First-principles data

With vdW-DF-C09, we obtain for IrSF in P3m1 (at 6 GPa) (remark: without LO-TO splitting) an ω_max(Γ) of 479 1/cm.

Calculations on InGa₃As₂Sb₂ in R3m (-3% biaxial strain in the (11-20) plane) with r2SCAN yield a V/N of 26.2 Å^3/atom.

With PBEsol, we obtain for Mn2AlB2 MAB phase in Cmmm (remark: without LO-TO splitting) an ω_max(Γ) of 924 1/cm.

With r2SCAN, we obtain for Sb₂SiO₅ in Cmc2₁ (remark: doubtful: it relaxed to a cell whose proportions differ from the given one's by over 8%) a static dielectric constant ε0 of 22.3.

With HSE06, we obtain for Fe₂Ga₂Ge in P3̄m1 (remark: not the ground state) a formation energy of 0.01 eV/atom.

Calculations on NbO-type tungsten mononitride (+1% biaxial strain in the (001) plane) with OFR2 yield a density of states within about 0.2 eV of the Fermi energy of 0.288 states/eV per atom, an E_strained − E_unstrained of 6.069 meV per atom and an average in-plane stress (σxx + σyy)/2 (tensile > 0) of 8.673 GPa.

With LDA, we obtain for Sr₂BN₂I in R3̄m a computed electronic band gap of 2.25 eV.

With optPBE-vdW, we obtain for orthorhombic silicon(IV) sulfide a V/N of 25.5 Å^3/atom. Measurements on SiS2 (Ibam) find a volume of 24.65 Å³/atom (diffraction).